First-principles data

With r2SCAN, we obtain for the calcium palladium oxide CaPd$_3$O$_4$ [Pm$\bar{3}$n] a density of 7.35 g/cm³, an energy above competing phases of -104 meV/atom, a cohesive energy of 4.57 eV/atom and a states at Fermi level of 0.13 per eV per atom.
With r2SCAN, we obtain for the lutetium iron oxide Lu$_2$Fe$_3$O$_7$ [P6$_3$/mmc] a largest atomic moment of 3.72 μB, a magnetisation of 0.00 T and a lead of parallel spins over the best other order of -85 meV per magnetic atom.
Calculations on RhSbTe [P2$_1$3] with G₀W₀@HSE06 with spin-orbit coupling yield an inversion energy by G0W0 (negative if inverted) of 1.64 eV.
Calculations on the scandium oxide Sc$_2$O$_3$ [R$\bar{3}$c] with r2SCAN yield a volume of 12 Å³ per atom. Experiment gives Sc2O3 (Ia-3) a volume of 11.80 Å³/atom (diffraction).
Calculations on the strontium yttrium tantalum oxide Sr$_2$YTaO$_6$ [I4/m] with r2SCAN yield a volume of 14 Å³ per atom. When Sr2YTaO6 (P21/c) is measured, the volume is 14.04 Å³/atom (293 K, diffraction).
Calculations on a Ba$_2$O$_8$P$_2$Zn(310) slab [C2/m] with r2SCAN yield a surface energy of 0.5 J/m².
Calculations on the lanthanum molybdenum nitride LaMoN$_3$ [C2/c] with HSE06 yield a theoretical band gap of 3.2 eV.
With the RPA on the volume (on r2SCAN's orbitals), we obtain for K$_3$O$_6$Sb$_2$Y [P$\bar{3}$m1] a volume by the RPA of 18.54 Å³ per atom.
With r2SCAN, we obtain for the (132) facet of titanium gallium oxide Ti$_3$GaO [Cmcm] a surface energy of 2.0 J/m².
With ensemble Monte Carlo (on r2SCAN's valleys corrected by HSE06), we obtain for Al$_2$O$_4$Zn spinel (bands: hse06, direction: fastest, kelvin: 300, field: 100, length: 50) a maximum drift velocity of electrons of 2.49 10⁷ cm/s, a drift velocity of electrons at 100 kV/cm of 1.22 10⁷ cm/s and a mean velocity of electrons over their first 50 nm at 100 kV/cm of 1.15 10⁷ cm/s.
Calculations on the vanadium oxide V$_2$O$_3$ [Ibca] with the RPA on the spins' coupling (on r2SCAN+U's orbitals) yield a lead of parallel spins by the RPA of -11 meV per magnetic atom.
With r2SCAN, we obtain for an intermetallic TmCoGa$_3$(010) slab [Pnma] a surface energy of 1.4 J/m².
With r2SCAN, we obtain for Na3BO3 [P21/c] a shear modulus of 27 GPa and a Young's modulus of 70 GPa.
With r2SCAN, we obtain for the scandium copper silicide Sc$_2$CuSi$_2$ [P4/mbm] a net magnetic moment of 0.0 μB per atom.
With r2SCAN+rVV10, we obtain for Ruddlesden–Popper Sr3Ti2O7 [I4/mmm] a bulk modulus of 159 GPa.
Calculations on the calcium iron oxide CaFeO$_3$ [Pnma] with r2SCAN yield a shear modulus of 89 GPa and a Young's modulus of 229 GPa.